Calculated properties

When tetragonal FeAlN2 in P-4m2 is calculated with r²SCAN, the site magnetic moment (max.) is 3.34 μB, the volume magnetization μ_0M is 0.00 T and the ferromagnetic stabilization energy relative to the lowest competing magnetic order is -627 meV per magnetic atom.

When tetragonal BiMg35O36 in I4/mmm is calculated with r²SCAN (remark: the magnetic order is undecided), the site magnetic moment (max.) is 0.11 μB, the volume magnetization μ_0M is 0.02 T and the abs(P(E_F)) is 100 %.

When orthorhombic Sm3InS in Pnma is calculated with r²SCAN+rVV10 (remark: 4f moments left out; the magnetic order is undecided), the site magnetic moment (max.) is 0.10 μB, the volume magnetization μ_0M is 0.08 T and the abs(P(E_F)) is 19 %.

When monoclinic CuMg4O5 in C2/m is calculated with r²SCAN+U+rVV10 (remark: the magnetic order is undecided), the site magnetic moment (max.) is 0.72 μB, the volume magnetization μ_0M is 0.13 T and the ferromagnetic stabilization energy relative to the lowest competing magnetic order is 0.0 meV per magnetic atom.

When NiS in Fm-3m is calculated with r²SCAN, the site magnetic moment (max.) is 1.23 μB, the volume magnetization μ_0M is 0.00 T and the ferromagnetic stabilization energy relative to the lowest competing magnetic order is -268 meV per magnetic atom. In experiments on NiS (P63/mmc), the ordered moment is 1.66 μB (for Ni, 4.2 K, neutron powder diffraction).

We ran r²SCAN+D4 on rhombohedral TiGeTe3 in R3m (remark: the magnetic order is undecided) and found that its site magnetic moment (max.) is 0.10 μB, its volume magnetization μ_0M is 0.01 T, its abs(P(E_F)) is 15 % and its ferromagnetic stabilization energy relative to the lowest competing magnetic order is 0.0 meV per magnetic atom.

We ran r²SCAN on rhombohedral CrSi12As6 in R-3 and found that its site magnetic moment (max.) is 3.73 μB, its volume magnetization μ_0M is 0.00 T, its abs(P(E_F)) is 0.00 % and its ferromagnetic stabilization energy relative to the lowest competing magnetic order is -34 meV per magnetic atom.

We ran r²SCAN+U on Mg4W2O9 in C2/c (remark: the magnetic order is undecided) and found that its site magnetic moment (max.) is 0.39 μB, its volume magnetization μ_0M is 0.15 T and its ferromagnetic stabilization energy relative to the lowest competing magnetic order is 0.0 meV per magnetic atom.

We ran r²SCAN+U on cubic CdMnIn4O8 in F-43m and found that its site magnetic moment (max.) is 4.18 μB, its volume magnetization μ_0M is 0.00 T and its ferromagnetic stabilization energy relative to the lowest competing magnetic order is -1 meV per magnetic atom.

When trigonal YMnAsO6 in P312 is calculated with r²SCAN, the site magnetic moment (max.) is 2.47 μB, the volume magnetization μ_0M is 0.00 T and the ferromagnetic stabilization energy relative to the lowest competing magnetic order is -4.2 meV per magnetic atom.

We ran PBEsol on orthorhombic MnCoGe and found that its site magnetic moment (max.) is 2.94 μB, its volume magnetization μ_0M is 1.13 T, its abs(P(E_F)) is 37 % and its ferromagnetic stabilization energy relative to the lowest competing magnetic order is 33 meV per magnetic atom. When it is measured, the ordered moment is 3.54 μB (for Mn, 1.2 K, neutron powder diffraction) and the saturation moment per atom is 1.38 μB (TiNiSi type, approximate).

We ran r²SCAN on tetragonal KMn4GeAs2 in P4/mmm and found that its site magnetic moment (max.) is 3.86 μB, its volume magnetization μ_0M is 0.00 T, its abs(P(E_F)) is 0.00 % and its ferromagnetic stabilization energy relative to the lowest competing magnetic order is -229 meV per magnetic atom.

When Bi2MnO4 in Imm2 is calculated with r²SCAN+U, the site magnetic moment (max.) is 3.99 μB, the volume magnetization μ_0M is 0.00 T and the ferromagnetic stabilization energy relative to the lowest competing magnetic order is -6 meV per magnetic atom.

We ran r²SCAN+U on NiPtCr2O6 in R3 (remark: the magnetic order is undecided) and found that its site magnetic moment (max.) is 2.39 μB, its volume magnetization μ_0M is 0.23 T and its ferromagnetic stabilization energy relative to the lowest competing magnetic order is -24 meV per magnetic atom.

We ran r²SCAN+U on GdFeO3 in R3c and found that its site magnetic moment (max.) is 6.85 μB, its volume magnetization μ_0M is 0.00 T and its ferromagnetic stabilization energy relative to the lowest competing magnetic order is -116 meV per magnetic atom. Measurements on GdFeO3 (orthoferrite (perovskite), Pnma) find a saturation magnetisation of 0.00942 T (298 K, weak net moment of canted antiferromagnet).

We ran r²SCAN on orthorhombic Cr3BeN in Cmcm and found that its site magnetic moment (max.) is 1.86 μB, its volume magnetization μ_0M is 0.00 T and its abs(P(E_F)) is 0.00 %.

When orthorhombic CoMn3N4 in Cmmm is calculated with r²SCAN, the site magnetic moment (max.) is 3.19 μB, the volume magnetization μ_0M is 0.00 T, the abs(P(E_F)) is 0.00 % and the ferromagnetic stabilization energy relative to the lowest competing magnetic order is -57.8 meV per magnetic atom.

We ran r²SCAN+U on monoclinic Co2MnGa2O8 in C2/m and found that its site magnetic moment (max.) is 2.61 μB, its volume magnetization μ_0M is 0.00 T and its ferromagnetic stabilization energy relative to the lowest competing magnetic order is -2 meV per magnetic atom.

When Bi4Ta6Nb12O13 in P4/mmm is calculated with r²SCAN (remark: the magnetic order is undecided), the site magnetic moment (max.) is 0.27 μB, the volume magnetization μ_0M is 0.02 T, the abs(P(E_F)) is 2 % and the ferromagnetic stabilization energy relative to the lowest competing magnetic order is 0.0 meV per magnetic atom.

We ran r²SCAN+U+rVV10 on TlPbMn2SeBr5 in P21/m and found that its site magnetic moment (max.) is 4.50 μB.

We ran r²SCAN on orthorhombic Fe2Ni3Al in Cmmm and found that its site magnetic moment (max.) is 2.87 μB, its volume magnetization μ_0M is 1.18 T, its abs(P(E_F)) is 46 % and its ferromagnetic stabilization energy relative to the lowest competing magnetic order is 30 meV per magnetic atom.

When monoclinic Ni4VO4(PO4)F2 in P21 is calculated with r²SCAN+U, the site magnetic moment (max.) is 1.71 μB, the volume magnetization μ_0M is 0.00 T and the ferromagnetic stabilization energy relative to the lowest competing magnetic order is -8 meV per magnetic atom.

When cubic Ni6CrO8 in Fm-3m is calculated with r²SCAN+U+rVV10 (remark: the magnetic order is undecided), the site magnetic moment (max.) is 1.73 μB, the volume magnetization μ_0M is 0.16 T and the ferromagnetic stabilization energy relative to the lowest competing magnetic order is -81 meV per magnetic atom.

We ran r²SCAN on rhombohedral Fe5O8 in R-3m and found that its site magnetic moment (max.) is 3.56 μB, its volume magnetization μ_0M is 0.33 T, its abs(P(E_F)) is 100 % and its ferromagnetic stabilization energy relative to the lowest competing magnetic order is -405 meV per magnetic atom.

When orthorhombic CoSnTa2O8 in Cmcm is calculated with r²SCAN+U, the site magnetic moment (max.) is 2.62 μB, the volume magnetization μ_0M is 0.00 T and the ferromagnetic stabilization energy relative to the lowest competing magnetic order is -7 meV per magnetic atom.

When Cu2Sc2Ge4O13 in P21/m is calculated with r²SCAN+U, the site magnetic moment (max.) is 0.72 μB, the volume magnetization μ_0M is 0.00 T and the ferromagnetic stabilization energy relative to the lowest competing magnetic order is -13 meV per magnetic atom.

When monoclinic TcTe2 in C2/m is calculated with vdW-DF3-opt2, the site magnetic moment (max.) is 0.55 μB, the volume magnetization μ_0M is 0.00 T, the abs(P(E_F)) is 0.00 % and the ferromagnetic stabilization energy relative to the lowest competing magnetic order is -12 meV per magnetic atom.

When tetragonal MnCo3Al2 in P4/mmm is calculated with r²SCAN, the site magnetic moment (max.) is 3.17 μB, the volume magnetization μ_0M is 0.00 T, the abs(P(E_F)) is 0.00 % and the ferromagnetic stabilization energy relative to the lowest competing magnetic order is -5 meV per magnetic atom.

When tetragonal MnTiN2 in I-42d is calculated with r²SCAN, the site magnetic moment (max.) is 3.54 μB, the volume magnetization μ_0M is 0.00 T and the ferromagnetic stabilization energy relative to the lowest competing magnetic order is -366 meV per magnetic atom.

When cubic Mn3ScO6 in Ia-3 is calculated with r²SCAN, the site magnetic moment (max.) is 3.23 μB, the volume magnetization μ_0M is 0.00 T and the ferromagnetic stabilization energy relative to the lowest competing magnetic order is -27 meV per magnetic atom.

We ran r²SCAN+U on rhombohedral PrCuO3 in R-3c (remark: 4f moments left out) and found that its site magnetic moment (max.) is 0.80 μB, its volume magnetization μ_0M is 0.00 T and its ferromagnetic stabilization energy relative to the lowest competing magnetic order is -195 meV per magnetic atom.

We ran r²SCAN on LiMoN2 in R3m (remark: the magnetic order is undecided) and found that its site magnetic moment (max.) is 0.12 μB, its volume magnetization μ_0M is 0.10 T, its abs(P(E_F)) is 33 % and its ferromagnetic stabilization energy relative to the lowest competing magnetic order is 2 meV per magnetic atom.